Task: estimate the DFT (PBE) result for In4As3Sb (Amm2).
Answer: volume 31 Å³ per atom

Task: estimate the DFT (PBE) result for ordered Ba₀.₅Sr₀.₅TiO₃ (Fm3̄m, No. 225) (uniaxial [110] strain of +1%).
Answer: volume 13 Å³ per atom

Experimentally, CsPbBr3 (Pm-3m) has a volume of 40.45 Å³/atom (diffraction).
Q: What does PET-MAD-S 1.6 (machine-learned potential) give for cubic CsPbBr3 (Pm-3m)?
A: The volume is 42 Å³ per atom.

Q: What does PET-OMat-S (machine-learned potential) give for RuTiSi₄ (R3̄m, No. 166)?
A: The volume is 16 Å³ per atom.